Compound & Symmetry & Case & Theory & Result & lab value \\
\hline
LaTeCl & P4/nmm, no. 129 & under uniaxial strain of -3.6% in the [110] direction & PET-OMat-S (machine-learned potential) & volume per atom 28 Å3/atom & - \\
Sr$_{2}$PbTiO$_{6}$ & P4/mmm, no. 123 & - & AM05 & harmonic average of the effective mass of holes over crystal directions 0.539 m_e; polycrystalline shear modulus in the Voigt-Reuss-Hill approximation 81.26 GPa; polycrystalline Young's modulus (Hill) 206.1 GPa; elastic stiffness constant C$_{11}$ 286.0 GPa; elastic stiffness constant C$_{12}$ 79.28 GPa & - \\
MnCoPdCu & Pmm2, no. 25 & - & DFT (LDA) & total magnetic moment per atom 1.4 Bohr magnetons per atom & - \\
SrAl2ZrO6 & P4/mmm & - & r2SCAN+rVV10 & harmonic average of the effective mass of holes over crystal directions 1.612 m_e & - \\
Cu3Au-type Pt$_{3}$Pb & - & - & DFT-r2SCAN & elastic stiffness constant C$_{44}$ 57.35 GPa; Poisson's ratio (Hill) 0.389; aggregate compressional wave velocity V$_{P}$ 3.661 km/s; polycrystalline transverse sound velocity 1.561 km/s; Debye temperature derived from elastic moduli 203.8 K & - \\
MnGe$_{3}$S$_{2}$Se$_{2}$ & Imm2, no. 44 & - & DFT (LDA) & theoretical energy gap 0.0 eV & - \\
InGaNSb & P3m1 & - & DFT-PBEsol & volume per atom 21 Å3/atom & - \\
MnAs & F$\bar{4}$3m, no. 216 & - & MS2 & theoretical energy gap 0.0 eV & MnAs (P63/mmc): band gap 0 eV (a metal, no gap) \\
NaSnP & P6$_{3}$mc, no. 186 & - & PET-OMAD-S+D3(BJ) (machine-learned potential) & formation energy from the elements -0.3 eV atom⁻¹ & - \\
GaInO3 & R-3c & - & DFT-PBEsol & volume per atom 11 Å3/atom & GaInO3 (P63/mmc): volume 11.42 Å³/atom (diffraction) \\
SiO2 & P6322 & - & DFT-PBE & volume per atom 16 Å3/atom & SiO2 (P3221): volume 12.56 Å³/atom (diffraction) \\
Pb$_{3}$Sn & C2/m, no. 12 & - & DFT-PBEsol & total DOS at the Fermi energy 0.516 states/eV per atom & - \\
AuScSe$_{2}$ & I4$_{1}$/amd, no. 141 & - & PET-MAD-S 1.6 (machine-learned potential) & lowest zone-center optical phonon frequency (negative if imaginary) -45.83 cm⁻¹ & - \\
ScLuTi$_{2}$O$_{6}$ & P$\bar{3}$m1, no. 164 & biaxial ε$_{∥}$ = +0.8%, (10$\bar{1}$0) plane & vdW-DF-C09 & total magnetic moment per atom 0.1 Bohr magnetons per atom & - \\
YAl2 & Fd-3m & - & AM05 & N(E) within ~0.2 eV of E$_{F}$ 0.594 states/eV per atom & - \\
HfZrO4 & Pc & -0.5% biaxial strain in the (001) plane & DFT-HSE06 & theoretical lowest direct bandgap 5.939 eV & - \\